Computed values

an isolated pair of neutral He and Ni atoms, lowest electronic state found, relative to the separate atoms by scalar-relativistic ωB97M-V (remark: not checked against measurements) -> pair potential V(r) at r = 1.2 Å 2.712 eV, pair potential V(r) at r = 1.3 Å 1.778 eV, pair potential V(r) at r = 1.4 Å 1.239 eV, pair potential V(r) at r = 1.5 Å 0.914 eV, pair potential V(r) at r = 1.6 Å 0.665 eV, pair potential V(r) at r = 1.8 Å 0.410 eV
baddeleyite-type hafnium oxide, interstitial Ir atom, charge -1, atom: Hf with 7 O at 2.05 to 2.37 Å and 1 Ir at 2.63 Å, 2.6 Å from the defect by r2SCAN ΔSCF (remark: such values missed their lab check, which had only other elements; the frozen core may make Hf's shifts 10 to 20% too large) -> initial-state contribution to the Hf 4f core-level shift relative to the perfect crystal -0.44 eV
iridium monosilicide (IrSi) (Pnma), (111) facet, outer planes as cut: Ir/Ir/Si/Ir at depths of 0.0/0.2/1.1/1.3 Å, axes: 5.6 × 3.3 × 6.3 Å by r2SCAN+rVV10//rev-vdW-DF2 (remark: not checked against measurements) -> WF 4.98 eV; vs observed: IrSi (Pnma): work function = 5.08 eV (photoemission in UHV)
tetragonal rutile tin dioxide, interstitial Mn atom by r2SCAN with HSE06 band edges (remark: a lower state may be missing; less sure for a partly filled d or f shell; an unsure finite-size correction; the host's gap may be too narrow) -> transition level ε(4+/3+) measured from the VBM 0.98 eV, transition level ε(4+/3+) measured down from the CBM 1.87 eV, transition level ε(3+/2+) measured from the VBM 2.20 eV, transition level ε(3+/2+) measured down from the CBM 0.65 eV